MgO₂ (Pa3̄), -0.5% biaxial strain parallel to (110) by HSE06@PBE → theoretical smallest direct gap 6.716 eV; vs expt.: MgO2 (Pa-3): optical gap 4.41 eV (nanostructure, UV-Vis absorption)
Sr2TiSnO6 (P4/mmm) by PBE0 → theoretical smallest direct gap 4.542 eV
AlHf₂VO₈ (I4̄) by RPBE → theoretical smallest direct gap 1.826 eV
TiGe (F4̄3m) by HSE06 → theoretical smallest direct gap 0.744 eV